Crystal, Space group, System, Functional, Remark, Result, measured
PrBi3Se6, "P21/m, no. 11", (2 0 -1) face, r²SCAN+rVV10, -, γ_surf 0.44 J/m^2, -
Tl4V2O7, "P-3m1, no. 164", -, HSE06, -, clamped-ion dielectric permittivity ε(∞) 4.53; lowest optical phonon frequency at Γ 11 cm⁻¹; highest phonon frequency at Γ with the non-analytical term correction 924 cm⁻¹, -
La2MgTiO6, "P21/c, no. 14", -, "strained cells' levels (r²SCAN, without spin-orbit coupling)", -, deformation potential E_def of the valence band 2.0 eV, -
LaBi2O4Cl, "P4/mmm, no. 123", -, r²SCAN+rVV10, -, volume per atom 17.6 Å3/atom, -
CuAu-I ordered InGaAs2, -, -, r2SCAN, -, calculated band gap 0.30 eV, "Ga0.5In0.5As (alloy, F-43m): band gap = 0.72 eV (polycrystal, 300 K, direct, n = 5e16 to 2.5e18 cm-3, photoconductivity)"
Ce6MgS12, "R-3, no. 148", -, r²SCAN+rVV10, -, E_f -2.06 eV per atom, -
La2NiZrO6, "P21/c, no. 14", -, r²SCAN+U, -, magnetization M 0.00 μ_B/atom, -
Ca4ZnSe5, "R3m, no. 160", -, HSE06, -, calculated band gap 2.51 eV, -
SrSnGeO5, C2/c, -, r2SCAN, -, volume per atom 13.5 Å3/atom, -
Sr3Ir, "Pnma, no. 62", -, r2SCAN, -, E_f -0.17 eV per atom, -
layered LiCrO2, "R-3m, no. 166", -, r²SCAN+U, -, largest atomic magnetic moment 2.41 μB; net magnetization 0.00 T; magnetic energy difference ΔE = E_other − EFM (lowest-energy other order) -45 meV per magnetic atom, "ordered moment = 2.68 μB (for Cr, neutron diffraction)"
Hf3AlC, "Cmcm, no. 63", (0 1 0) face, r2SCAN, -, electron work function 3.93 eV, -
Na2Ga2GeS6, "Fdd2, no. 43", -, HSE06, -, calculated minimum direct energy gap 3.90 eV, band gap = 3.29 eV (orthorhombic)
Mn3Pd20P6, "Fm-3m, no. 225", -, r2SCAN, the magnetic order is undecided, magnetization M 0.16 μ_B/atom, -
orthorhombic TmCoO3, -, -, HSE06, 4f levels left out, calculated minimum direct energy gap 3.31 eV; calculated fundamental gap including spin–orbit effects 3.23 eV, -
Mn2Sn3O8, C2/m, -, r²SCAN+U, without scattering by spins, "κL along a at 300 K (BTE, r2SCAN+U) 7.47 W/mK; lattice contribution to the thermal conductivity along b at 300 K (Peierls–Boltzmann equation, r2SCAN with a Hubbard U correction) 10.64 W/mK; κL along c at 300 K (r2SCAN+U, phonon BTE) 14.29 W/mK; largest principal value of the r2SCAN+U BTE lattice thermal conductivity tensor at 300 K 14.37 W/mK; average κL at 300 K without isotope scattering (r2SCAN+U, phonon BTE) 10.92 W/mK", -
In2AsP, "P-4m2, no. 115", -, r2SCAN, -, volume per atom 27.1 Å3/atom, -
Rb3Y(BO3)2, "P-3m1, no. 164", -, HSE06, -, calculated minimum direct energy gap 4.52 eV; calculated fundamental gap including spin–orbit effects 4.52 eV, -
AgZn2GaS4, "I-42m, no. 121", -, HSE06, -, calculated minimum direct energy gap 2.65 eV; ρ_calc 4.35 g cm⁻³; energy relative to competing phases 8 meV atom⁻¹, -
Heusler MgPd2In, -, -, r2SCAN, -, magnetization M 0.00 μ_B/atom, -
Na13Cd2, P-1, (032) surface, r²SCAN+rVV10, -, electron work function 2.82 eV, -
SmMnSi2, "Cmcm, no. 63", (1 5 0) face, r2SCAN, -, electron work function 3.81 eV, -
SrPd2Bi2, "P21/m, no. 11", -, r²SCAN+rVV10, -, E_f -0.63 eV per atom, -
Zr3Ru4In, "Im-3m, no. 229", spin-orbit: if heavy, anisotropic Eliashberg theory in r²SCAN, -, "superconducting transition temperature from anisotropic Eliashberg theory in r2SCAN, including any correction for spin-orbit coupling 0.0 K", -